Calculated properties

SevenNet-l3i5 (machine-learned potential) gives O6Pb2SnTi (Pmm2) a shear modulus (Hill average) of 25.06 GPa, a Young's modulus (Hill average) of 66.37 GPa, a Poisson's ratio (Hill average) of 0.324, a longitudinal speed of sound in a polycrystal of 3.578 km/s, a transverse speed of sound in a polycrystal of 1.825 km/s and an elastic Debye temperature of 247.2 K.

DFT (PBEsol) predicts that beta-tin Si (I41/amd) has a density of states within about 0.2 eV of the Fermi level of 0.353 states/eV per atom, a mean Fermi velocity of 12.71 10⁵ m/s, a shear modulus (Hill average) of 51.15 GPa, a Young's modulus (Hill average) of 133.8 GPa, an energy relative to the Cmcm structure of 94.49 meV/atom and a Poisson's ratio (Hill average) of 0.308. As measured, Si (Fd-3m) has a shear modulus of 68.1 GPa (treated as isotropic solid), a Young's modulus of 169 GPa (single crystal, bulk crystal) and a Poisson's ratio of 0.23 (substrate).

DFT (PBE) gives CaCu3O12Pt4 (Im-3) a formation energy of -0.75 eV/atom.

PW91 predicts that CoFe3Ni8 (Pmmm) has a magnetic moment of 1.27 μB/atom.

DFT (PBE) predicts that O4SbTa (Cmmm) (remark: doubtful) has a hole mass (harmonic mean over directions) of 1.384 m_e.

rSCAN gives CrN2Ti (P-3m1) a theoretical band gap of 0.00 eV.

DFT (PBE) gives Al2Au (Fm-3m) (on the lattice of Al2Cu) a bulk modulus of 190 GPa.

HSE06 hybrid DFT predicts that O4VW (P2/m) has a largest spin moment on one atom of 1.497 μB.

DFT-LDA predicts that orthorhombic MgGeN2 (Pna21) (-3% biaxial strain in the (001) plane, other dimensions held) has an electron effective mass of 0.28 m_e.

DFT-LDA predicts that GaPO4 (I-4) has a volume of 13.2 Å³/atom. As measured, GaPO4 (P3121) has a volume of 12.60 Å³/atom (173 K, diffraction).

PET-MAD-S 1.6 (machine-learned potential) gives Lu4N3P (Pm-3m) a formation energy of -1.76 eV/atom.

SevenNet-l3i5 (machine-learned potential) predicts that Mo4GaSe8 (F-43m) has a formation energy of -0.60 eV/atom.